First-principles data

nickel(III) sulfide [R-3m, #166] (at 4.5 GPa) was studied in rev-vdW-DF2, where its DOS within ~0.2 eV of EF equals 0.374 states/eV per atom. Hf2Ir2Co2InSn [P-4m2] was studied in r²SCAN, where its DOS within ~0.2 eV of EF equals 0.242 states/eV per atom, its spin polarization near the Fermi level equals 65.96 % and its largest on-site spin moment equals 1.621 μB. MnFe2Si (manganese iron silicide) [Fm-3m, #225] (-2% (001) biaxial strain) was studied in HSE, where its DOS within ~0.2 eV of EF equals 0.243 states/eV per atom, its spin polarization near the Fermi level equals 99.84 % and its largest on-site spin moment equals 3.250 μB. HfV2Se6 (hafnium vanadium selenide) [C2/m, #12] was studied in r2SCAN+rVV10, where its DOS within ~0.2 eV of EF equals 0.383 states/eV per atom, its spin polarization near the Fermi level equals 71.72 % and its largest on-site spin moment equals 1.395 μB. Within r²SCAN, MnRh2Ga intermetallic [I4/mmm, #139] (in the VRh2Ga lattice) is found to have a DOS within ~0.2 eV of EF of 0.779 states/eV per atom, a ⟨vF⟩ of 3.767 10⁵ m/s, a spin polarization near the Fermi level of 44.87 % and a largest on-site spin moment of 3.722 μB. Within N12, Ta5W4Ru intermetallic [P4/mmm, #123] is found to have a DOS within ~0.2 eV of EF of 0.515 states/eV per atom. Within r2SCAN+SOC, HfFeBC [P4/nmm, #129] (+4.5% (001) biaxial strain) (remark: not the ground state) is found to have a DOS within ~0.2 eV of EF of 0.328 states/eV per atom, a largest on-site spin moment of 1.656 μB and a maximum absolute site-resolved orbital moment m_orb of 0.042 μB. Within r2SCAN+SOC, TaAg intermetallic [P4/nmm, #129] (in the TaPd lattice) is found to have a DOS within ~0.2 eV of EF of 0.842 states/eV per atom. YMnC (yttrium manganese carbide) [P42/mmc, #131] was studied in GGA-PBEsol (remark: not the ground state), where its DOS within ~0.2 eV of EF equals 0.815 states/eV per atom, its spin polarization near the Fermi level equals -24.62 %, its Hill shear modulus equals 69.46 GPa, its modulus of elasticity (Hill average) equals 172.4 GPa, its elastic stiffness c11 equals 322.2 GPa and its elastic stiffness c12 equals 33.76 GPa. Y3NiZn2Al3 intermetallic [P-62m, #189] was studied in HSE, where its DOS within ~0.2 eV of EF equals 0.406 states/eV per atom. PuNTe [P4/nmm, #129] (+3% (001) biaxial strain) was studied in HSE, where its DOS within ~0.2 eV of EF equals 0.371 states/eV per atom, its spin polarization near the Fermi level equals 6.19 % and its largest on-site spin moment equals 3.676 μB. Within AM05, Ge2HgS2Te [P-3m1] (at 3 GPa) is found to have a DOS within ~0.2 eV of EF of 0.109 states/eV per atom. Within PBEsol+SOC, Fe2ZnSi (iron zinc silicide) [P4/mmm, #123] is found to have a DOS within ~0.2 eV of EF of 0.894 states/eV per atom, a largest on-site spin moment of 0.710 μB and a maximum absolute site-resolved orbital moment m_orb of 0.032 μB. Within vdW-DF3-opt1, Ru9Ni [P-6m2] (-3.6% biaxial strain in the (0001) plane, other dimensions held) is found to have a DOS within ~0.2 eV of EF of 0.832 states/eV per atom. In the lab, CoPt (P4/mmm) shows an ordered moment of 1.7 μB (for Co, on a powder). Within OFR2, L10 CoPt [P4/mmm, #123] (+1.5% (001) biaxial strain) is found to have a DOS within ~0.2 eV of EF of 0.978 states/eV per atom, a ⟨vF⟩ of 3.958 10⁵ m/s, a spin polarization near the Fermi level of -60.02 %, a largest on-site spin moment of 1.956 μB, a strain energy of 6.635 meV atom⁻¹ and an average in-plane stress (tensile positive) of 5.432 GPa. TiZr2N (titanium zirconium nitride) [Immm, #71] was studied in AM05, where its DOS within ~0.2 eV of EF equals 0.786 states/eV per atom and its ⟨vF⟩ equals 2.843 10⁵ m/s. BaTaP2 [R-3m] was studied in rev-vdW-DF2, where its DOS within ~0.2 eV of EF equals 0.592 states/eV per atom and its ⟨vF⟩ equals 4.044 10⁵ m/s. Measurements on unstrained Fe3Ga (Fm-3m) find an ordered moment of 2.5 μB (for Fe). Within TASK, D019 Fe3Ga (-2% strain applied along the [0001] axis) is found to have a DOS within ~0.2 eV of EF of 0.582 states/eV per atom, a spin polarization near the Fermi level of -41.57 % and a largest on-site spin moment of 2.595 μB. B2 CoGa [Pm-3m, #221] (+1.2% strain applied along the [001] axis) was studied in HSE, where its DOS within ~0.2 eV of EF equals 0.283 states/eV per atom and its ⟨vF⟩ equals 3.578 10⁵ m/s. CoAl5 intermetallic [P4/mmm, #123] (in the AgAl5 lattice) was studied in HSE, where its DOS within ~0.2 eV of EF equals 0.319 states/eV per atom. Within PBEsol+SOC, W2PtAl3 intermetallic [R-3m, #166] (in the Ta2PtAl3 lattice) is found to have a DOS within ~0.2 eV of EF of 0.520 states/eV per atom. HfMo2N2 (hafnium molybdenum nitride) [Immm, #71] was studied in vdW-DF3-opt1, where its DOS within ~0.2 eV of EF equals 0.466 states/eV per atom. Within SOGGA, Mg3Pd4Ga2 intermetallic [P-3m1, #164] (-2.4% (0001) biaxial strain) is found to have a DOS within ~0.2 eV of EF of 0.369 states/eV per atom and an average in-plane stress (tensile positive) of -6.957 GPa. Within PBEsol+SOC, WRu8 intermetallic [I4/mmm, #139] is found to have a DOS within ~0.2 eV of EF of 1.081 states/eV per atom.